First-principles data

With vdW-DF-cx, we obtain for zinc-blende CdSe ((001)-plane biaxial strain: +0.8%) an atomic volume of 28.7 A^3/atom. In the lab, unstrained CdSe (P63mc) shows a volume of 28.05 Å³/atom (diffraction).
With DFT-PBEsol, we obtain for chalcopyrite CuInTe₂ (under an applied pressure of 3 GPa) (remark: without LO-TO splitting) an ω_max(Γ) of 204 cm⁻¹.
Calculations on CsCl-type ScRh with DFT (LDA) yield a calculated band gap of 0.00 eV. Experimentally, it has a band gap of 0 eV (CsCl type, a metal, no gap).
Calculations on B₂NP (P4̄m2) with DFT (LDA) (remark: without LO-TO splitting) yield an ω_max(Γ) of 923 cm⁻¹.
With revPBE+D3(BJ), we obtain for Ca3NSb (Pm-3m) a hole effective mass mh* harmonically averaged over directions of 0.158 m_e.
Calculations on γ-TiAl (P4/mmm) with PBE+SOC yield a density of electronic states g(E) within roughly 0.4 eV on either side of the Fermi level of 0.873 states/eV per atom.
With DFT-PBEsol, we obtain for K₄BrF₃ (Pm3̄m) a transverse wave speed cT in a polycrystalline solid of 2.267 km s⁻¹ and a Debye temperature derived from elastic moduli of 258.5 K.
Calculations on rock-salt CaS (Fm-3m) with PBE+D3(BJ) yield a calculated minimum direct band gap of 3.146 eV. Measurements on CaS (Fm-3m) find a smallest direct gap of 5.3 eV.
Calculations on rock-salt BaSe (Fm-3m) (-3% uniaxial strain along [111]) with DFT-PBEsol yield an E(ε) − E(0) of 4.097 meV atom⁻¹ and an applied uniaxial stress (σ > 0 for tension) of -1.150 GPa.
Calculations on MgCdHgS₃ (P3m1) with DFT-PBEsol (remark: without LO-TO splitting) yield an ω_max(Γ) of 346 cm⁻¹.
With SevenNet-0 (machine-learned potential), we obtain for NaZnSb (P4/nmm) an atomic volume of 25.6 A^3/atom. Experimentally, NaZnSb (P4/nmm) has a volume of 24.61 Å³/atom (diffraction).
Calculations on WC-type ZrTe ([0001] axis strained by +2.4%, remaining dimensions unchanged) with DFT-PBEsol yield an E(ε) − E(0) of 8.154 meV atom⁻¹ and an applied uniaxial stress (σ > 0 for tension) of 4.630 GPa.
With DFT-PBEsol, we obtain for WMoCSi (P3m1) a formation enthalpy of -0.12 eV atom⁻¹.
Calculations on galena (PbS) (under an applied pressure of 2 GPa) with LAK yield a calculated minimum direct band gap of 1.166 eV. In experiments on PbS (rocksalt, Fm-3m) at ambient pressure, the smallest direct gap is 0.41 eV (300 K, direct).
Calculations on AlN ((0001)-plane biaxial strain: +4.5%) with DFT-PBEsol yield a hole effective mass mh* harmonically averaged over directions of 0.607 m_e, a Voigt–Reuss–Hill shear modulus of 106.7 GPa, a Young's modulus (Voigt–Reuss–Hill average) of 259.3 GPa, an elastic constant C11 of 304.8 GPa and an elastic constant C12 of 79.24 GPa. Experimentally, unstrained AlN (P63mc) has a shear modulus of 131 GPa (ceramic, average over several tests, plate impact tests), a Young's modulus of 310 GPa (ceramic, 99.8% purity), a C11 of 410 GPa and a C12 of 148.5 GPa (single crystal, ultrasonic pulse-echo).
With Stillinger-Weber (force field), we obtain for wurtzite ZnS (P6₃mc) (+1.6% uniaxial deformation along [0001]) an atomic volume of 19.8 A^3/atom. As measured, unstrained ZnS (P63mc) has a volume of 19.81 Å³/atom (diffraction).